{"formula": "rhombohedral CdPtH₆ (cadmium platinum hydride)", "sg": "R3̄", "xc": "DFT-LDA", "remark": "doubtful", "direction-averaged hole mass mh (harmonic mean) [mₑ]": 0.353}
{"formula": "monoclinic SnGe₃S₄", "sg": "Pm", "xc": "DFT-LDA", "remark": "doubtful: it includes the strain energy of another functional's geometry", "E_f [eV/atom]": -0.40}
{"formula": "cubic ErS (erbium sulfide)", "sg": "F4̄3m", "case": "under biaxial strain of -1.5% in the (001) plane", "experimental value": "unstrained ErS (Fm-3m): volume 20.15 Å³/atom (diffraction)", "xc": "PET-OMat-S (machine-learned potential)", "atomic volume [Å³/atom]": 27.5}
{"formula": "rutile TiO2", "sg": "P42/mnm", "case": "+3% biaxial strain in the (100) plane", "xc": "rigid-ion Morse (force field)", "wavenumber of the lowest-lying optical phonon at the Brillouin zone centre (negative if imaginary) [1/cm]": 215.5}
{"formula": "tetragonal BaCaZr₂O₆ (barium calcium zirconium oxide)", "sg": "P4/mmm", "xc": "r2SCAN meta-GGA", "E_f [eV/atom]": -3.50}
{"formula": "Ni2GeSi", "sg": "Pmc21", "case": "+1.5% uniaxial strain along [100]", "xc": "GGA-PBEsol", "lattice constant a [Å]": 3.438, "lattice parameter b [Å]": 5.595, "lattice constant c [Å]": 5.195, "D_calc [g/cm3]": 7.248, "mean nearest-neighbour (NN) spacing [Å]": 2.292, "d_min(Ge–first shell) [Å]": 2.317}
{"formula": "Na2NiBiF7", "sg": "Ima2", "xc": "r2SCAN meta-GGA", "total magnetic moment per atom [μB/atom]": 0.00}
{"formula": "RuCo3Ge2Si2", "sg": "Cm", "case": "-1% biaxial strain in the (001) plane", "xc": "GGA-PBE", "atomic volume [Å³/atom]": 13.2}
{"formula": "SnZrS2Te2", "case": "sheet, +1.5% biaxial strain in its plane", "xc": "GGA-PBE", "mean nearest-neighbour (NN) spacing [Å]": 2.692, "thickness between the outermost atoms [Å]": 3.273, "d_min(S–first shell) [Å]": 2.505, "distance from sulfur to the furthest atom in its first coordination sphere [Å]": 2.849}
{"formula": "cubic Li₂AuGe (lithium gold germanide)", "sg": "F4̄3m", "case": "+0.8% axial strain in the [001] direction", "experimental value": "unstrained Li2AuGe (F-43m): volume 14.68 Å³/atom (diffraction)", "xc": "GGA-PBE", "atomic volume [Å³/atom]": 15.4}
{"formula": "BaRhFeO4", "sg": "Pmmn", "xc": "PBE+U", "computed band gap on the k-point mesh, which may exceed the true gap (0 if below 0.1 eV) [eV]": 0.88}
{"formula": "rhombohedral ScInO₃ (scandium indium oxide)", "sg": "R3c", "case": "under biaxial strain of +2.4% in the (0001) plane", "xc": "GGA-PBEsol", "atomic volume [Å³/atom]": 12.4}
{"formula": "tetragonal MgSO₄", "sg": "I4̄", "experimental value": "MgSO4 (Pnma): volume 11.39 Å³/atom (300 K, diffraction)", "xc": "GGA-PBE", "atomic volume [Å³/atom]": 17.8}
{"formula": "orthorhombic CSi₇", "sg": "Amm2", "case": "under biaxial strain of +2.4% in the (100) plane", "xc": "MEAM (force field)", "strain energy [meV per atom]": 14.03, "avg. in-plane stress (+ = tension) [GPa]": 5.160}
{"formula": "trigonal TeSe", "sg": "P3₂21", "case": "under biaxial strain of +1.6% in the (0001) plane", "experimental value": "unstrained Se0.5Te0.5 (alloy, P3121): optical gap 0.75 eV (approximate, nominal composition, optical absorption)", "xc": "r²SCAN+rVV10", "computed Eg (direct) [eV]": 0.819}
{"formula": "orthorhombic GeHfO₄", "sg": "Cmmm", "experimental value": "GeHfO4 (I41/a): volume 10.34 Å³/atom (diffraction)", "xc": "rSCAN", "atomic volume [Å³/atom]": 10.9}